* Mn2CoAuGe2 in P-6m2: MACE-MPA-0 (machine-learned potential) (remark: not the ground state) incompressibility 119 GPa
* Mg2AsF in R3m: DFT (PBE) lowest ω_opt(Γ) (< 0 if imaginary) -144.7 cm-1
* Sn3SiO8 in Cmmm, at 20 GPa: DFT (PBE) conduction-band effective mass 0.26 m₀
* L12 NiAu3 in Pm-3m: DFT (PBEsol) E_form 0.1 eV/atom
* TiMo in Cmmm, #65, +1% biaxial strain in the (001) plane: DFT (PBEsol) calculated band gap 0.0 eV
* V₆PN₂ in P3̄1m, #162: DFT (PBEsol) electronic density of states near the Fermi level (within about 0.2 eV) 0.723 states/eV per atom, Hill-averaged shear modulus GH 80.42 GPa, VRH Young's modulus 216.3 GPa, c11 335.1 GPa, c12 195.2 GPa, c13 179.0 GPa
* pyrochlore Er₂V₂O₇: PBE+U E_form -3.3 eV/atom
* rock-salt LaS: PW91 electronic density of states near the Fermi level (within about 0.2 eV) 0.577 states/eV per atom, avg. Fermi velocity vF 6.991 10⁵ m/s, Hill-averaged shear modulus GH 40.38 GPa, VRH Young's modulus 103.8 GPa, c11 192.7 GPa, c12 24.45 GPa
* Mo₂SeTe₃ in P3m1, #156, +1% uniaxial strain along [11-20]: PBE+D3(BJ) volume per atom 23 Å^3/atom
* Ga₄Se₃S in P3m1, #156: rev-vdW-DF2 conduction-band effective mass 0.13 m₀
* PbSiC₂ in P3m1, #156: DFT (PBEsol) calculated minimum direct band gap 0.378 eV
* Pb₂SnNbO₆ in P4/mmm, #123: DFT (PBEsol) volume per atom 14 Å^3/atom
* CaPbF4 in P4/mmm: DFT-LDA E_form -3.3 eV/atom
* Fe₈Co₅Pd₃ in Cmm2, #35, +1.5% biaxial strain in the (001) plane: DFT (PBE) volume per atom 13 Å^3/atom
* rock-salt ZrN in Fm-3m, at 6 GPa: DFT (PBE) volume per atom 12 Å^3/atom; vs expt.: ZrN (Fm-3m) at ambient pressure: volume = 11.99 Å³/atom (diffraction)
* Li₂MnF₆ in Cmmm, #65: PET-OMat-S (machine-learned potential) volume per atom 12 Å^3/atom; vs expt.: Li2MnF6 (P-3m1): volume = 10.44 Å³/atom (diffraction)
* Ca₃AsBr₃ in Pm3̄m, #221: r2SCAN meta-GGA E_form -2.1 eV/atom
* B35 FeGe, spins ferromagnetic: DFT-LDA magnetic moment 0.7 μB/atom; vs expt.: FeGe (B20, P213): saturation moment per atom = 0.5 μB (bulk, field-saturated helimagnet)
* beta-MoGe₂ in I4/mmm, #139, at 3 GPa: DFT (PBEsol) volume per atom 15 Å^3/atom; vs expt.: MoGe2 (Pnma) at ambient pressure: volume = 15.65 Å³/atom (diffraction)
* RuCo₅ in C2/m, #12, -3% biaxial strain in the (100) plane: LDA (VWN) electronic density of states near the Fermi level (within about 0.2 eV) 1.590 states/eV per atom, spin polarization ratio near the Fermi energy -10.11 %, maximum local spin moment 1.302 μB
* TiSi in Cmmm, #65, -3% uniaxial strain along [001]: DFT (PBE) electronic density of states near the Fermi level (within about 0.2 eV) 0.556 states/eV per atom
* Au₄GeSiSb₄ in Amm2, #38: DFT (PBEsol) volume per atom 23 Å^3/atom
* Pb₂HfSnO₆ in P4/mmm, #123, on the lattice of Pb2TiSnO6: rSCAN calculated band gap 3.1 eV
* InGa₃Al₂P₆ in Cm, #8: DFT (PBEsol) conduction-band effective mass 0.21 m₀
* Mo₅B₂Si in I4/mcm, #140: DFT (PBEsol) volume per atom 12 Å^3/atom; vs expt.: volume = 12.47 Å³/atom (diffraction)
* BaAl₂ZrO₆ in R32, #155: DFT (PBEsol) reciprocal of the direction-averaged inverse hole effective mass 1.028 m₀
* Ba2YTaF12 in C222, +2% uniaxial strain along [010]: AM05 (remark: doubtful) reciprocal of the direction-averaged inverse hole effective mass 5.404 m₀
* Ta₂Mo₃Co₃ in Amm2, #38: DFT (PBEsol) volume per atom 14 Å^3/atom
* MgCd₂SSe₂ in Imm2, #44: PET-OMat-S (machine-learned potential) incompressibility 47 GPa
* Li₂CoGeO₄ in P2/m, #10, +2% uniaxial strain along [010], other dimensions held: DFT (PBE) magnetic moment 0.4 μB/atom
* AlBN₂ in P3m1, #156, -4.5% biaxial strain in the (0001) plane: DFT (PBEsol) volume per atom 8 Å^3/atom
* Sr₃Ca₃Au₂ZnHg in Amm2, #38: DFT-LDA electronic density of states near the Fermi level (within about 0.2 eV) 0.555 states/eV per atom